DFT results

[B3PW91] AsCd2Cl (P3m1, #156) (remark: doubtful: the run may have ended in a false, metastable or unconverged electronic or spin state): calculated band gap = 0.47 eV
[r²SCAN0] AsIMg2 (P3m1, #156), -1.5% biaxial strain in the (10-10) plane: calculated band gap = 3.37 eV
[DFT (PBEsol)] CoFeMnPd (P4mm, #99): calculated band gap = 0.00 eV
[HSE06@PBE] MgCaCl4 (P2/m): calculated band gap = 6.44 eV
[PW91] InSe, freestanding sheet, +0.75% biaxial strain in its plane: calculated band gap = 1.54 eV
[hybrid DFT (HSE06)] Ni2In-type Rb2S (P63/mmc, #194): calculated band gap = 3.17 eV
[DFT (LDA)] Ge7Pb5 (C2, #5): calculated band gap = 0.00 eV
[hybrid DFT (HSE06)] NiTiO3 (R3c): calculated band gap = 3.99 eV
[r²SCAN+rVV10] YSi2TaO8 (I-4m2): calculated band gap = 3.75 eV
[SCAN] FeNbS2Te2 (P-6m2, #187): calculated band gap = 0.00 eV
[PW91] EuGe2Pd2 (P4/nmm, #129), +1.5% biaxial strain in the (110) plane: calculated band gap = 0.00 eV
[DFT (PBEsol)] 10H-ZnS (P63mc), +1.6% biaxial strain in the (10-10) plane, other dimensions held: calculated band gap = 1.91 eV [observed: unstrained ZnS (sphalerite, F-43m): band gap = 3.7 eV (0 K)]
[hybrid DFT (HSE06)] alpha-AlF3: calculated band gap = 10.31 eV [observed: band gap = 11.0 eV (approximate value)]
[BLYP] GeLaPt2Si (Pmm2, #25): calculated band gap = 0.00 eV
[HSE06@PBE] O6SnSr2Zr (C2/m, #12): calculated band gap = 5.57 eV
[PBE0@PBE] c-O2Zr: calculated band gap = 6.07 eV [observed: band gap = 5.8 eV (cubic fluorite, indirect)]
[PBE+D3(BJ)] Bi2Sc2Se3Te3 (Cm, #8): calculated band gap = 0.39 eV
[HSE06@PBE] ordered Sn0.25Si0.75O2 (Cmmm, #65), +2.4% uniaxial strain along [100], other dimensions held: calculated band gap = 5.12 eV
[HSEsol] Cd2S3Se2Zn3 (R3m, #160): calculated band gap = 2.19 eV
[PBE0@PBE] O3SiZn (Ibam, #72): calculated band gap = 6.23 eV
[WC] HfNbSe6Zr, freestanding sheet, +1.5% biaxial strain in its plane: calculated band gap = 0.00 eV
[DFT (r2SCAN)] fluorite-type O2Sn, on the lattice of ZrO2: calculated band gap = 0.70 eV [observed: unstrained O2Sn (P42/mnm): band gap = 3.6 eV (bulk)]
[GW (G₀W₀@PBEsol)] Ge2Si (Imm2, #44): calculated band gap = 0.92 eV
[PBE0@PBE] fluorite O2Si: calculated band gap = 4.04 eV [observed: O2Si (phase not stated): band gap = 9.0 eV (indirect)]
[GW (G₀W₀@LDA)] LiBeP (P4/nmm), +0.5% biaxial strain in the (001) plane: calculated band gap = 2.06 eV
[HSE06@PBE] Cs2Na2OBr2 (I4/mmm), on the lattice of Rb2Na2OBr2: calculated band gap = 2.16 eV
[DFT (PBE)] HfZrNb2O8 (P-4m2), +2% biaxial strain in the (001) plane, other dimensions held: calculated band gap = 0.00 eV
[DFT (LDA)] ordered PbS0.75Se0.25 (R-3m, #166), -0.8% uniaxial strain along [0001]: calculated band gap = 0.00 eV
[r²SCAN+rVV10] SSeW (P-3m1, #164), -1.2% uniaxial strain along [1-100]: calculated band gap = 0.83 eV [observed: SSeW (P3m1): optical gap = 1.9 eV (film, 1 layer, 0 K, photoluminescence)]
[hybrid DFT (HSE06)] InGaNSb (Pm): calculated band gap = 0.00 eV
[HSE06@PBE] SnSi2Ge3 (C222), -1% biaxial strain in the (001) plane: calculated band gap = 0.76 eV
[PBEsol0] O6Pb2TiZr (P4/mmm, #123): calculated band gap = 3.54 eV